DFT results

Task: estimate the r2SCAN+rVV10 result for tetragonal AgInS2.
Answer: cell parameter a 5.867 Å and unit cell dimension c 11.264 Å
Experiment gives it a = 5.828, c = 11.19 Å (chalcopyrite, L.T., 298 K).

Task: estimate the RPBE result for Al3 Pd2 Sm1 (P6/mmm, No. 191).
Answer: sound velocity, longitudinal 5.21 km s⁻¹, transverse sound velocity 2.93 km s⁻¹ and Debye temp. 366 K

Q: What does r2SCAN+D3 give for Fe1 Mo2 O8 Rb1 (P-3m1, No. 164) (remark: D3 may have made this false; in its own antiferromagnetic order)?
A: The magnetic moment is 0.00 μB/atom.

Q: What does B3LYP give for tetragonal scheelite BiVO4?
A: The V/N is 13.1 Å^3/atom.
In experiments on BiVO4 (Pbcn), the volume is 13.51 Å³/atom (diffraction).

Q: What does DFT-LDA give for α-CaB4O7?
A: The ΔHf is -2.94 eV per atom.
As measured, it has a formation enthalpy of -798.8 kcal/mol (single crystal, 298 K).

Task: estimate the r2SCAN+D3 result for pyrite-type NiSe2 (Pa-3).
Answer: local spin moment on Ni 1.18 Bohr magnetons

Q: What does vdW-DF2 give for LaCuOSe (P4/nmm)?
A: The ΔHf is -2.16 eV per atom.

Q: What does revTPSS give for C15 ZrV2 (Fd-3m)?
A: The local spin moment on V is 0.00 Bohr magnetons.

Q: What does optB86b-vdW give for δ-Ni2Si?
A: The ΔHf is -0.54 eV per atom.
When it is measured, the formation enthalpy is -34.1 kcal/mol (orthorhombic, 298 K).

Task: estimate the r2SCANh result for diamond-cubic Ge (Fd-3m) (remark: without LO-TO splitting).
Answer: top zone-centre optical mode 303 cm^-1
Measurements on it find a highest zone-centre phonon of 301 cm⁻¹ (Raman spectroscopy).

Task: estimate the DFT (PBEsol) result for Ba2 O11 Te2 V2 (P2_1/m, No. 11).
Answer: V/N 15.9 Å^3/atom
Experiment gives it a volume of 16.18 Å³/atom (293 K, diffraction).

Q: What does vdW-DF-cx give for B1 BaO?
A: The G_iso is 38.1 GPa, the polycrystalline Young's modulus E is 98.3 GPa, the isotropic Poisson's ratio is 0.290, the single-crystal elastic constant C11 is 140 GPa, the single-crystal elastic constant C12 is 47.0 GPa and the single-crystal elastic constant C13 is 47.0 GPa.
Experimentally, it has a shear modulus of 36 GPa (298 K), a Poisson's ratio of 0.297 (isotropic average of measured elastic constants), a C11 of 125.7 GPa (single crystal, 293 K, ultrasonic) and a C12 of 48.1 GPa (single crystal, 293 K, ultrasonic).

Q: What does PBE0 give for Se1 Zn1?
A: The cell parameter a is 5.697 Å.
In the lab, Se1 Zn1 (F-43m) shows a = 5.667 Å (cubic).

Task: estimate the PBE+U result for GdFeO3 (Pnma).
Answer: G_iso 75.5 GPa, polycrystalline Young's modulus E 197 GPa, isotropic Poisson's ratio 0.305, single-crystal elastic constant C11 269 GPa, single-crystal elastic constant C12 128 GPa and single-crystal elastic constant C13 127 GPa

Task: estimate the B3LYP result for Ba4 Ga4 Se12 Sn1 (P-42_1c, No. 114).
Answer: calculated Eg 2.54 eV
Measurements on it find a band gap of 2.16 eV (tetragonal).

Q: What does revTPSS give for α-InCl (P213)?
A: The ΔHf is -0.77 eV per atom.
As measured, it has a formation enthalpy of -44.6 kcal/mol (single crystal, 298 K).